an optimally tuned hybrid predicts that pseudobrookite-type dialuminium titanium pentaoxide has a theoretical bandgap energy of 5.77 eV.

DFT-HSE06 predicts that Bi2GeTe4 (R-3m) has a theoretical bandgap energy of 1.06 eV. As measured, it has a band gap of 0.18 eV.

an optimally tuned hybrid with spin-orbit coupling predicts that tetragonal ZnInAlTe<sub>4</sub> (I-4, #82) has a theoretical bandgap energy of 1.88 eV.

DFT-HSE06 gives NdLuO3 (Pnma) (remark: 4f levels left out) a theoretical bandgap energy of 6.24 eV.

DFT-HSE06 predicts that monoclinic TlSr₃N (C2/m) has a theoretical bandgap energy of 0.00 eV.

DFT-HSE06 gives DyNbO4 (I41/a) (remark: 4f levels left out) a theoretical bandgap energy of 5.58 eV. Measurements on DyNbO4 (monoclinic fergusonite, C2/c) find a band gap of 4.9 eV (powder, 300 K, diffuse reflectance).

DFT-HSE06 gives monoclinic TiV<sub>2</sub>O<sub>6</sub> (Cm, #8) a theoretical bandgap energy of 2.57 eV.

DFT-r2SCAN predicts that cubic PbHf<sub>15</sub>O<sub>32</sub> (Im-3m, #229) has a theoretical bandgap energy of 2.10 eV.

DFT-r2SCAN gives orthorhombic Mg<sub>2</sub>TeO<sub>5</sub> (Cmcm, #63) a theoretical bandgap energy of 3.06 eV.

DFT-HSE06 predicts that beta-SnS (Cmcm) has a theoretical bandgap energy of 0.56 eV. Measurements on SnS (phase not stated) find a band gap of 1.1 eV (indirect, bulk).

r²SCAN+rVV10 gives Ni6CuAl (P4/mmm) a theoretical bandgap energy of 0.00 eV.

B3LYP gives rhombohedral La<sub>16</sub>Bi<sub>15</sub>AlO<sub>48</sub> (R3, #146) a theoretical bandgap energy of 4.78 eV.

HSE06+D3 predicts that monoclinic Ge<sub>3</sub>Se<sub>2</sub>S (C2/m, #12) has a theoretical bandgap energy of 0.00 eV.

DFT-HSE06 gives CuAlSeS (I212121) a theoretical bandgap energy of 2.66 eV.

DD-r²SCANH with spin-orbit coupling gives triclinic Cu<sub>8</sub>Ga<sub>7</sub>AlO<sub>16</sub> (P1, #1) a theoretical bandgap energy of 1.57 eV.

r²SCAN+rVV10 gives monoclinic Ir<sub>2</sub>SbO<sub>6</sub> (C2/m, #12) a theoretical bandgap energy of 0.00 eV.

DD-r²SCANH gives scheelite-type scandium orthovanadate a theoretical bandgap energy of 4.37 eV. In experiments on ScVO4 (I41/amd), the optical gap is 3.49 eV (77 K, lowest band of the luminescence excitation spectrum).

DFT-HSE06 predicts that monoclinic Bi<sub>14</sub>Mo<sub>5</sub>O<sub>36</sub> (C2, #5) has a theoretical bandgap energy of 3.64 eV.

r²SCAN+rVV10 gives triclinic AgBi<sub>24</sub>Te<sub>23</sub>Se<sub>24</sub> (P1, #1) a theoretical bandgap energy of 0.00 eV.

G0W0 with spin-orbit coupling gives tetragonal zinc carbodiimide (ZnCN<sub>2</sub>) (I-42d, #122) a theoretical bandgap energy of 5.66 eV. Experimentally, ZnCN2 (I-42d) has a band gap of 4.32 eV (indirect gap).

DFT-HSE06 predicts that tetragonal Ag<sub>2</sub>HgO<sub>2</sub> (P4<sub>3</sub>2<sub>1</sub>2, #96) has a theoretical bandgap energy of 1.39 eV.

DFT-HSE06 gives triclinic Fe<sub>5</sub>(PO<sub>4</sub>)<sub>4</sub> (P-1, #2) a theoretical bandgap energy of 0.90 eV.

DFT-r2SCAN predicts that hexagonal CrNb<sub>3</sub>S<sub>6</sub> (P6<sub>3</sub>22, #182) has a theoretical bandgap energy of 0.00 eV.

DFT-HSE06 gives trigonal LiGeSbTe<sub>3</sub> (P3m1, #156) a theoretical bandgap energy of 1.07 eV.